Computed values

hexagonal FeS (iron(II) sulfide) (space group P$\bar{6}$m2); DFT-LDA (remark: not the ground state); cell volume per atom: 12.1 Å^3/atom [lab value: FeS (P-62c): volume 15.11 Å³/atom (diffraction)]
Fe4Pd3 (space group I4/mmm); MACE-MPA-0 (machine-learned potential); cell volume per atom: 13.8 Å^3/atom
monoclinic C$_{6}$N$_{6}$O$_{3}$ (space group P2$_{1}$), (001) in-plane biaxial strain of +2.25%; r²SCAN+rVV10; cell volume per atom: 12.8 Å^3/atom
rhombohedral V$_{3}$Cr$_{3}$Sb$_{2}$ (space group R32); MS-PBEl; cell volume per atom: 14.0 Å^3/atom
rhombohedral RuInF$_{6}$ (space group R$\bar{3}$m); SevenNet-l3i5 (machine-learned potential) (remark: not the ground state); cell volume per atom: 16.3 Å^3/atom
orthorhombic Mg$_{2}$YIn$_{3}$ (space group Cmmm); MACE-MPA-0 (machine-learned potential); cell volume per atom: 24.1 Å^3/atom
cubic Cs$_{2}$SiF$_{6}$ (cesium hexafluorosilicate) (space group Fm$\bar{3}$m), (111) in-plane biaxial strain of -1%; HSE06 hybrid DFT; cell volume per atom: 20.1 Å^3/atom [lab value: unstrained Cs2SiF6 (Fm-3m): volume 19.52 Å³/atom (diffraction)]
Ag13In3 (space group Amm2); r2SCAN meta-GGA; cell volume per atom: 18.1 Å^3/atom